Simulation summary

Q: What does LDA (VWN) give for a sheet of rhombohedral AcFBrI (R3m) (number of layers: 2)?
A: The harmonic average of the effective mass of holes over crystal directions is 0.684 m_0.

Q: What does GAM give for a neutral Ti-site vacancy (v$_{Ti}$) (site 3 of 3) in monoclinic VTi$_4$O$_8$ (C2/m) (26-atom cell, μ$_i$ = μ$_i$(pure element)) (remark: doubtful: it includes the strain energy of another functional's geometry)?
A: The E$_{form}$ is 1.85 eV.

Q: What does HSE give for Zn-site Bi (Bi$_{Zn}$) in orthorhombic copper zinc silicon sulfide (substituted fraction x = 1/4)?
A: The theoretical maximum gap around the Fermi energy is 1.089 eV, the theoretical energy of the lowest unoccupied state relative to the highest occupied state is 1.089 eV, the total spin moment per cell is 1 μB and the largest single-site spin moment (m$_{max}$) is 0.308 μB.
In experiments on undoped Cu2ZnSiS4 (orthorhombic, wurtzite-derived, Pmn21), the band gap is 2.94 eV.

Q: What does WC give for the (110) L21 GaCu$_2$Sc surface (10.8 Å thin film) (remark: doubtful: it includes the strain energy of another functional's geometry)?
A: The surface energy σ is 1.80 J/m².

Q: What does WC give for Ag substituting for Rh in La2Rh3Au (R-3m) (1 in 12)?
A: The N(E) within ~0.4 eV of E$_F$ is 0.674 states/eV per atom.

Q: What does EAM (force field) give for Ti2TaWCo8Ni4 (Fmm2)?
A: The Debye temperature from elastic constants is 350.7 K.

Task: estimate the r²SCAN result for triclinic GaIn$_3$PSb$_3$ (P1).
Answer: unit cell dimension a 4.446 Å, unit-cell parameter b 7.649 Å and c-axis length 7.725 Å

Task: estimate the HSE result for tetragonal ScLaP (I4/mmm).
Answer: theoretical VBM–CBM gap 0.00 eV

Q: What does BEEF-vdW give for rhombohedral Ga$_4$BAs$_3$Sb$_2$ (R3m)?
A: The theoretical energy of the lowest unoccupied state relative to the highest occupied state is 0.000 eV.

Q: What does r²SCAN give for C-site F (F$_{C}$) (next to 2 Hf, 1 Mo and 3 Zr) in triclinic MoZr$_2$HfC$_4$ (P-1) (substituted fraction x = 1/16)?
A: The substitution energy is -3.19 eV.

Task: estimate the optB88-vdW result for Cl substituting for B (8-fold site) in CaW2B6 (Immm) (1 in 18).
Answer: N(E) within ~0.4 eV of E$_F$ 0.266 states/eV per atom

Q: What does GGA-PBEsol give for monoclinic Ga$_{10}$CuFe$_3$Ba$_2$ (Cm)?
A: The N(E) within ~0.4 eV of E$_F$ is 0.674 states/eV per atom, the spin polarisation in the vicinity of the Fermi level is -31.05 %, the largest single-site spin moment (m$_{max}$) is 1.161 μB and the mixing enthalpy with respect to Immm BaFe$_2$Ga$_5$ and Immm BaCu$_2$Ga$_5$ is -6.299 meV per atom.

Task: estimate the r²SCAN result for tetragonal Al$_4$CuRh$_5$ (P4/mmm).
Answer: unit cell dimension a 2.971 Å and c-axis length 14.84 Å

Q: What does r2SCAN+SOC give for W-site vanadium in tetragonal Mo$_4$WNb$_3$ (P4/mmm) (substituted fraction x = 1/4) (remark: doubtful: it includes the strain energy of another functional's geometry)?
A: The substitution energy is -0.04 eV.

Q: What does HSE give for the (0001) surface of Sc4Co2Au (R-3m) (14.2 Å film)?
A: The N(E) within ~0.2 eV of E$_F$ is 0.463 states/eV per atom.

Q: What does r²SCAN give for Zn-site C (C$_{Zn}$) in stannite copper zinc germanium sulfide (I-42m) (substituted fraction x = 1/5)?
A: The substitution energy is 6.81 eV.

Q: What does r²SCAN give for Ga-site Ir (Ir$_{Ga}$) in tetragonal digallium pentatelluride (I4/m) (substituted fraction x = 1/8)?
A: The substitution energy is 2.05 eV.

Q: What does HISS give for the (010) surface of Ag2CdSiSSe3 (Cm) (4.1 Å film)?
A: The theoretical VBM–CBM gap is 3.22 eV.

Q: What does GGA-PBEsol give for Ti3Bi (I4/mcm)?
A: The average volume per atom is 18.6 Å³ per atom.

Q: What does HSE give for hexagonal titanium monotelluride (P-6m2)?
A: The theoretical VBM–CBM gap is 0.00 eV.

Q: What does r2SCAN+D4 give for rhombohedral LaLuO$_2$ (R-3m)?
A: The theoretical VBM–CBM gap is 0.00 eV.

Task: estimate the HISS result for the (010) orthorhombic Ga$_6$NiCo$_5$ surface (Cmmm) (18.1 Å thin film) (remark: doubtful: it includes the strain energy of another functional's geometry).
Answer: surface energy σ 0.69 J/m²

Task: estimate the r2SCAN+rVV10 result for a sheet of GeS (P63mc) (3 layers) (remark: doubtful).
Answer: electron affinity χ 5.28 eV
Measurements on GeS (Pnma) find an electron affinity of 4.11 eV (photoemission ionisation energy minus band gap).

Q: What does r²SCAN give for the (11-20) trigonal Al$_3$InN$_2$P$_2$ surface (P3m1) (7.0 Å thin film)?
A: The valence band maximum below the vacuum level is 5.19 eV.